Ga2AlPAs2 [#8]; SCAN; direction-averaged hole mass mh (harmonic mean): 0.196 m_0
ordered Si0.5Ge0.5(11-20) surface [#166], 7.9 Å thick hydrogen-passivated film; PBEsol; ionization potential (IP): 4.55 eV
Pb3Sn2S4Se(11-20) surface [#160], 4.2 Å slab; WC; conduction band minimum below the vacuum level: 3.14 eV
BaSrZrRuO6 [#8]; LDA; computed band-gap energy: 0.00 eV
ordered Ga0.6Al0.4P0.2Sb0.4As0.4 [#8]; PBE; mean interatomic distance between arsenic and its 4 nearest neighbouring atoms: 2.507 Å; mean interatomic distance between antimony and its 4 nearest neighbouring atoms: 2.652 Å
tin(IV) sulfide [#122]; rVV10; computed band-gap energy: 1.76 eV [measured: SnS2 (P-3m1): band gap 2.28 eV (single crystal, XPS and inverse photoemission)]
α-quartz germania [#152]; PBEsol; one-third of the trace of the high-frequency dielectric tensor: 3.176 [measured: GeO2 (P42/mnm): electronic permittivity 4.4 (along c)]
VPBr [P3m1], sheet, 3 layers; PBE+D3(BJ) (remark: doubtful); E_vac − EF: 5.07 eV
Bi2SbSe3 [P-3m1]; r2SCAN; electronic density of states near the Fermi level (within about 0.4 eV): 0.508 states/eV per atom
In6N2As3Sb [#156], neutral As monovacancy (site 3 of 3), 36-site supercell, all Δμ = 0 relative to the elemental phases; MACE-MPA-0 (machine-learned potential); defect formation energy: 1.53 eV
NiSi2 [Fm-3m], (111) surface, 6.3 Å film; AM05 (remark: doubtful: it includes the strain energy of another functional's geometry); specific surface energy: 1.22 J/m2
CDA [#11]; PBEsol; formation energy from the elements: -1.44 eV/atom